Calculated properties

| Formula | Symmetry | System | measured | Functional | Remark | Result |
|---|---|---|---|---|---|---|
| Mg1 Se2 Zn1 | P6₃mc, hexagonal | - | - | SCAN | - | calculated lowest direct band-gap energy E_dir 2.045 eV |
| Be4Se3S | P-43m | - | - | PET-OMat-S (machine-learned potential) | without LO-TO splitting | highest phonon wavenumber at q = 0 (without LO–TO splitting) 611 cm^-1 |
| cubic BaTiO3 | Pm-3m | +1.5% shear strain between [110] and [001] | unstrained BaTiO3 (P4mm): highest zone-centre phonon = 515 cm⁻¹ (single crystal, Raman) | PET-OMAD-S (machine-learned potential) | without LO-TO splitting | highest phonon wavenumber at q = 0 (without LO–TO splitting) 460 cm^-1 |
| zinc-blende HgSe | F-43m | - | volume = 27.98 Å³/atom (diffraction) | r2SCAN+SOC | - | cell volume per atom 29 Å³ per atom |
| Ir1 Pd1 Si2 | Pmn2₁, orthorhombic | - | - | LDA | - | electronic DOS in a window of about ±0.2 eV centered on the Fermi energy 0.192 states/eV per atom |
| Pt2 S6 Sn1 | P3̄1m, trigonal | (0001) plane strained biaxially by -1% | - | GLLB-SC | - | calculated lowest direct band-gap energy E_dir 1.646 eV |
| B1 In4 P3 Sb2 | R3m, rhombohedral | - | - | PET-MAD-S 1.6 (machine-learned potential) | - | formation energy per atom 0.1 eV atom⁻¹ |
| Pt1 S2 Se2 Sn1 | Pm, monoclinic | at a pressure of 2 GPa | - | PBE+D3(BJ) | - | cell volume per atom 20 Å³ per atom |
| Ba1 Bi1 Cl1 O2 | Cmcm, orthorhombic | (001) plane strained biaxially by +2% | - | LDA | without LO-TO splitting | highest phonon wavenumber at q = 0 (without LO–TO splitting) 561 cm^-1 |
| O2 Sn1 Zn1 | Pm, monoclinic | at a pressure of 1.5 GPa | - | LDA | - | calculated bandgap energy 0.4 eV |
| half-Heusler LiZnAs | F4̄3m, cubic | - | band gap = 1.51 eV | r²SCAN | - | calculated bandgap energy 1.3 eV |
| Ir2 Nb1 O8 Ru1 | Cmm2, orthorhombic | (001) plane strained biaxially by +0.5% | - | SevenNet-l3i5 (machine-learned potential) | - | total energy per atom referenced to zero strain 0.420 meV atom⁻¹; average in-plane stress (tensile positive) 1.175 GPa |
| Nb1 O4 W1 | Cmmm, orthorhombic | under uniaxial strain of +1.5% in the [100] direction | - | LAK | - | electronic DOS in a window of about ±0.2 eV centered on the Fermi energy 0.465 states/eV per atom |
| Co2 Ir1 | P3̄m1, trigonal | under uniaxial strain of -1.2% in the [0001] direction | - | r²SCAN | not the ground state | net magnetic moment μ 1.4 μB/atom |
| Al4 S1 Se3 | P3m1, trigonal | - | - | PBE+D3 | - | calculated lowest direct band-gap energy E_dir 2.139 eV |
| hexagonal Li₃Sb | - | at the lattice parameters of Li₃Bi | Li3Sb (Fm-3m): smallest direct gap = 3.1 eV (film, optical) | GW (G₀W₀@PBE) | - | calculated lowest direct band-gap energy E_dir 2.442 eV |
| Ti4TaC5 | R-3m | - | - | GFN1-xTB (tight binding) | - | bulk elastic modulus 267 GPa |
| S5 Se3 Zr4 | - | two-dimensional crystal | - | HSE06@PBE | - | electron affinity (EA) 4.8 eV |
| In1 N1 | - | -2.25% biaxial (0001) strain at constant perpendicular cell length | unstrained In1 N1 (P63mc): band gap = 0.7 eV (photoluminescence) | GGA-PBE | - | calculated bandgap energy 0.0 eV |
| Ag2 Cu3 Pd1 Sn2 | Pm, monoclinic | under uniaxial strain of -2.4% in the [100] direction | - | GGA-PBE | - | cell length a 4.940 Å; lattice constant b 4.630 Å; unit-cell edge length c 5.744 Å; density ρ 9.482 g cm⁻³; mean nearest-neighbor separation 2.760 Å; distance from palladium to the closest atom in its first coordination shell 2.781 Å |
| C2 Si3 Sn1 | P3m1, trigonal | - | - | r2SCAN+rVV10 | doubtful: it includes the strain energy of another functional's geometry | formation energy per atom 0.2 eV atom⁻¹ |
| Mo1 O9 W2 | P4/mmm, tetragonal | - | - | r²SCAN | - | cell volume per atom 14 Å³ per atom |
| 4H-ZnS | P6₃mc, hexagonal | relaxed from P63mc polymorph 2 | volume = 19.81 Å³/atom (4-layer polytype, diffraction) | GGA-PBEsol | - | cell volume per atom 19 Å³ per atom |
| C7 Ge1 Si4 | P6̄, hexagonal | - | - | GLLB-SC | doubtful | hole effective mass (harmonic mean over directions) 0.293 mₑ |